formula  symmetry  case  method  remark  largest atomic spin magnetic moment [Bohr magnetons]  observed
SrFeRhAs2  I-4m2  (100) surface, 4.0 Å film  DFT (PBEsol)  -  2.170  -
tetragonal PdCs3H5  P4/mbm  neutral V(Cs) defect (10-fold site), 36-atom cell  mBEEF  -  0.080  -
rhombohedral OsCdF6  R-3  neutral V(F) defect, 32-atom cell  hybrid DFT (HSE06)  doubtful: differences from other cells or methods may come from unequal k-meshes, smearings or other settings  1.824  -
monoclinic V2HfO6  C2/m  (110) surface, 6.5 Å film  hybrid DFT (HSE06)  -  0.799  -
triclinic MnBa2As2O8  P-1  -  vdW-DF-cx  -  4.509  -
tetragonal CoIr2Mn  P4/mmm  substitutional vanadium on the Mn site, 1 in 8  DFT (r2SCAN)  doubtful  3.594  -
NiC4N2H8O4  C2/m  -  SCAN+rVV10  -  1.669  -
Pb2TaRuO6  R-3  (11-20) surface, 5.6 Å film  hybrid DFT (HSE06)  -  0.571  -
Tl2ReCl2Br4  C2/m  (001) surface, 11.8 Å film  optB88-vdW  not the ground state  2.239  -
IrF4  Fdd2  (010) surface, 9.5 Å film  DFT (PBEsol)  -  1.321  -
monoclinic CdV2Cl6  C2/m  -  rMS-RPBEl  not the ground state  2.664  -
rhombohedral CuCoO3  R-3  Rh(Co) defect, 1 in 8  HISS  -  1.076  -
Cs5Br3I2  C2/m  S substituting for I, 1 in 6  hybrid DFT (HSE06)  doubtful  0.924  -
orthorhombic Al4SnO7  Pmn2_1  Bi(Sn) defect, 1 in 4  hybrid DFT (HSE06)  doubtful: two programs disagree under PBEsol  0.184  -
monoclinic OsNaF6  C2  -  optPBE-vdW  -  2.193  -
hexagonal HNiOCl  P6_3mc  (11-20) surface, 5.0 Å film  DFT (PBEsol)  -  1.554  -
tetragonal Fe2CuInSe4  I-42m  -  DFT (LDA)  -  2.931  -
Cs2V5O13  I4mm  -  r2SCAN+D3(BJ)-ATM  -  0.603  -
pyrochlore Sn2Gd2O7  -  -  EV93  -  6.754  ordered moment = 6 μB (pyrochlore, for Gd, 0.1 K, powder neutron diffraction)
rhombohedral Rb3SbF6  R3  Hf(Sb) defect, 1 in 4  AM05  -  0.120  -
orthorhombic CrSbS3  Pnma  (001) surface, 12.5 Å film  r2SCAN+rVV10  -  2.924  -
NaTl2MnCl6  I4/m  -  GAM  -  3.910  -
MgSc3Fe2  P4/mmm  (110) surface, 11.0 Å film  DFT (LDA)  -  1.984  -
monoclinic CrNa2F4  P2_1/c  -  DFT (PBEsol)  -  3.170  -